Simulation summary

compound & symmetry & case & method & remark & result & experiment \\
\hline
HfZr2Ti2N5 & C2/m & - & MACE-MPA-0 (machine-learned potential) & - & E$_{form}$ -1.73 eV per atom & - \\
tantalum(V) oxide (Ta$_{2}$O$_{5}$) & Cmmm & (010) slab, 13.0 Å thin film & PBE & - & ionization potential 5.58 eV & - \\
niobium diphosphide (NbP$_{2}$) & C2/m & - & PBEsol & - & E$_{form}$ -0.80 eV per atom & - \\
(100)-oriented In$_{5}$P$_{2}$As$_{2}$Sb surface & Imm2 & 4.4 Å thin film & PBE & - & electron affinity 3.63 eV & - \\
perovskite potassium magnesium trifluoride & - & silver-on-potassium substitution, 1 out of 7 & BLYP & doubtful: it includes the strain energy of another functional's geometry & substitutional energy 3.95 eV & - \\
Pb$_{2}$SbAs$_{3}$O$_{12}$ & P312 & - & r²SCAN & doubtful: it includes the strain energy of another functional's geometry & alloy formation enthalpy from the P-31m parent compounds PbAs$_{2}$O$_{6}$ and PbSb$_{2}$O$_{6}$ 19.84 meV atom⁻¹ & - \\
LaBi$_{2}$O$_{4}$Cl & P4/mmm & neutral chlorine interstitial, relative to the pure elements, supercell of 32 atoms & SevenNet-l3i5 (machine-learned potential) & - & formation energy E$_{f}$ 1.58 eV & - \\
Li2O & Fm-3m & - & PBE0@PBE & - & theoretical E$_{gap}$ 7.36 eV & band gap 8.0 eV \\
GaBi & P4/nmm & - & PBE & - & DOS within ~0.2 eV of E$_{F}$ 0.322 states/eV per atom; average electron speed at the Fermi level 6.406 10⁵ m/s & - \\
Bi$_{2}$Sb$_{2}$Se$_{3}$Te$_{3}$ & Cm & - & PBE+D3(BJ) & - & unit cell dimension a 7.285 Å; lattice constant b 4.206 Å; unit-cell edge length c 19.58 Å & - \\
(111)-oriented L12 Pt$_{3}$Ni surface & - & 9.0 Å thin film & PBE & not the ground state & net magnetic moment μ 0.33 μB per atom & - \\
L10 PdNi & P4/mmm & - & MACE-MPA-0 (machine-learned potential) & - & shear modulus (VRH average) 73.61 GPa; E$_{Hill}$ 193.7 GPa; C$_{11}$ 272.4 GPa; C$_{12}$ 96.04 GPa; C$_{13}$ 153.1 GPa; C$_{33}$ 227.2 GPa & - \\